formula & space group & method & formation energy [eV per atom] & measured \\
\hline
Rh2CoSb & I4/mmm & HSE06 & -0.6 & - \\
MgSeO4 & I-4 & PBEsol & -1.4 & MgSeO4 (phase not stated): formation enthalpy -968.51 kJ/mol (298 K) \\
Ti$_{2}$Bi$_{5}$O$_{12}$ & C2/m & r2SCAN & -1.9 & - \\
BaSi & Cmcm & HSE06 & -0.5 & formation enthalpy -100 kJ/mol (give or take 0.03, by Knudsen effusion) \\